Crystal & Space group & System & Functional & Remark & Theoretical band gap [eV] & experiment \\
\hline
Cd$_6$Te$_3$S$_2$Se & Cm & - & vdW-DF & - & 0.3 & - \\
Y$_2$OTe$_2$(11$\bar{2}$0) slab & P$\bar{6}$m2 & 8.0-Å-thick slab & HSE06@PBE & - & 1.8 & - \\
MoTe$_2$ & - & two-dimensional (2D) nanosheet & PW91 & - & 1.2 & - \\
CdO & - & (001)-cut slab, ~7 Å thick, outermost Cd replaced by Mn & PBE & - & 0.0 & - \\
LaMnFeIr$_2$As$_{12}$ & P$\bar{1}$ & - & r2SCAN & - & 0.6 & - \\
LaIrP & I4$_1$md & - & r2SCAN+D3(BJ)-ATM & - & 0.0 & band gap 0 eV (a metal, no gap) \\
Cs$_2$MgCdBr$_6$ & P$\bar{3}$m1 & - & HSE06@PBE & - & 4.5 & - \\
Bi2Se3 & Pnma & (100) surface, 17.5 Å film & WC & - & 0.9 & bulk Bi2Se3 (tetradymite type, R-3m): band gap 0.28 eV \\
BaAg$_2$TiSe$_4$(001) slab & I222 & 12.6-Å-thick slab & LDA & - & 0.7 & - \\
In3P2Sb & P3m1 & (11-20) surface, 4.4 Å film & HSE06 & - & 2.2 & - \\
ordered Sn$_{0.125}$Si$_{0.875}$ & C2/m & - & PBEsol & doubtful: the gap is so narrow that the bands may be crossed or inverted & 0.1 & - \\
AlSb & - & (11-20) film, about 11 Å thick, with P for the outermost Sb & HSE06 & - & 1.9 & - \\
BVS$_4$ & I$\bar{4}$ & - & r2SCAN & - & 0.8 & - \\
CaGa$_4$O$_7$ & C2/c & - & WC & - & 2.4 & - \\
FeCoB$_2$(100) slab & Pmn2$_1$ & 4.5-Å-thick slab & PBEsol & - & 0.0 & - \\
LaYO$_3$(001) slab & C2/m & 17.2-Å-thick slab & HSE06 & - & 4.7 & - \\
InGaAlP$_3$ & P3m1 & - & HSE03 & - & 1.8 & - \\
InSb & - & - & B3LYP & - & 0.9 & band gap 0.23 eV (zinc blende, literature experimental data extrapolated to 0 K) \\
Li3NbTeS3 & R3m & - & PBEsol & - & 2.2 & - \\
GaAlO3 & Cm & - & HSE06@PBE & - & 5.1 & GaAlO3 (alloy, R-3c): band gap 6.45 eV (film, XPS energy-loss onset) \\
CrCoCu(110) slab & Imm2 & 10.1-Å-thick slab & PBE & doubtful & 0.0 & - \\
PtNi$_6$(100) slab & C2/m & 5.0-Å-thick slab & PBE & - & 0.0 & - \\
LuAlO$_3$ & R32 & - & HSE06@PBE & - & 6.4 & - \\
Pb$_3$SSe$_2$(100) slab & Immm & 8.5-Å-thick slab & HSE06 & - & 1.7 & - \\